{"formula": "TlSe-type InGaTe2", "case": "Cd_Ga, 1 out of 8", "xc": "r2SCAN", "energy of substitution [eV]": 0.2}
{"formula": "Pd7Al3", "sg": "No. 12", "case": "(110) facet, 3.9-Å-thick slab", "xc": "r2SCAN+D3(BJ)", "remark": "doubtful: it includes the strain energy of another functional's geometry", "surface energy per unit area [J m⁻²]": 2.1}
{"formula": "MnCr2O8", "case": "neutral Mn_Cr in a sheet, 33-atom supercell", "xc": "LDA", "total spin moment per cell [μ_B]": 10, "maximum local spin moment [μ_B]": 2.769}
{"formula": "RuPN", "sg": "Pmn21", "xc": "MACE-MPA-0 (machine-learned potential)", "average volume per atom [Å³ per atom]": 12}
{"formula": "V5Ir", "sg": "Cmmm", "xc": "LDA", "electronic density of states near the Fermi level (within about 0.2 eV) [states/eV per atom]": 0.791}
{"formula": "Mn3Co3Si2", "sg": "No. 160", "case": "(11-20) facet, 9.8-Å-thick slab", "xc": "PBEsol", "remark": "doubtful: the cells may be in different spin or electronic states, so their differences needn't come from the stated change", "surface energy per unit area [J m⁻²]": 2.5}
{"formula": "Mn2Pt5Zn", "case": "(100) film, about 8 Å thick ({110} on the underlying cubic axes), with Cr for the outermost Mn", "xc": "HSE06", "magnetic moment [μ_B/atom]": 1.2}
{"formula": "Al8PAs5Sb2", "sg": "Pm", "case": "neutral Al vacancy (site 8 of 8), 48-atom cell", "xc": "PBEsol", "theoretical widest band gap in the vicinity of the Fermi level [eV]": 0.836, "theoretical energy separation between the highest filled and lowest empty states [eV]": 0.000}
{"formula": "CaPdZn11", "sg": "No. 2", "xc": "LDA", "electronic density of states near the Fermi level (within about 0.4 eV) [states/eV per atom]": 0.329}
{"formula": "ZrNb3N4", "sg": "P-6m2", "case": "(11-20) surface, 6.0 Å film", "xc": "r2SCAN+D3(BJ)-ATM+SOC", "remark": "doubtful: it includes the strain energy of another functional's geometry", "surface energy per unit area [J m⁻²]": 2.9}
{"formula": "Ti3V2N4", "sg": "No. 12", "xc": "PBEsol", "Debye temperature (elastic) [K]": 827.1}
{"formula": "Ti3Zn2O", "sg": "No. 213", "case": "(001) facet, 5.1-Å-thick slab", "xc": "HSE06", "theoretical band-gap energy [eV]": 0.0}
{"formula": "CoCuSnBi", "sg": "P3m1", "xc": "r2SCAN+rVV10", "electronic density of states near the Fermi level (within about 0.2 eV) [states/eV per atom]": 0.572, "avg. Fermi velocity vF [10⁵ m/s]": 5.258}
{"formula": "LaNiBi", "sg": "No. 194", "xc": "r2SCAN", "lattice parameter along the a axis [Å]": 4.512, "unit-cell edge length c [Å]": 17.05}
{"formula": "NbMnCoGa", "sg": "No. 216", "case": "neutral V_Ga, relative to the pure elements, supercell of 32 atoms", "xc": "PBEsol", "formation energy E_f [eV]": 4.2}
{"formula": "Y2Sc2AlN5", "sg": "C2/m", "case": "(100) surface, 4.7 Å film", "xc": "r2SCAN", "surface energy per unit area [J m⁻²]": 3.1}
{"formula": "Sc2MnGe2", "sg": "P4/mbm", "case": "(100) surface, 6.5 Å film", "xc": "HISS", "remark": "not the ground state; doubtful: it includes the strain energy of another functional's geometry", "surface energy per unit area [J m⁻²]": 1.6}
{"formula": "La4In2O", "sg": "No. 139", "case": "(100) facet, 4.9-Å-thick slab", "xc": "HSE06", "workfunction [eV]": 2.5}
{"formula": "CaMgAu2", "sg": "R-3m", "case": "(11-20) surface, 7.0 Å film", "xc": "HSEsol", "theoretical band-gap energy [eV]": 0.0}
{"formula": "scheelite-type YAsO4", "experiment": "YAsO4 (I41/amd): volume 12.40 Å³/atom (diffraction)", "xc": "PET-MAD-S 1.6 (machine-learned potential)", "average volume per atom [Å³ per atom]": 12}
{"formula": "Mg3LaAl8", "sg": "No. 156", "xc": "r2SCAN", "electronic density of states near the Fermi level (within about 0.4 eV) [states/eV per atom]": 0.389}
{"formula": "Sc5Ga2Si", "sg": "No. 69", "case": "neutral Ga_i, relative to the pure elements, supercell of 32 atoms", "xc": "PET-OMAD-S (machine-learned potential)", "formation energy E_f [eV]": 0.8}
{"formula": "LuAgTe2", "sg": "P-3m1", "case": "(10-10) surface, 11.1 Å film", "xc": "HSE12s", "IP [eV]": 5.6}
{"formula": "CaPdZnGa", "sg": "No. 160", "case": "(11-20) facet, 4.3-Å-thick slab", "xc": "r2SCAN", "avg. NN distance rNN [Å]": 2.624, "slab thickness d between the centres of the outermost atoms [Å]": 2.421, "smallest interatomic separation [Å]": 2.483}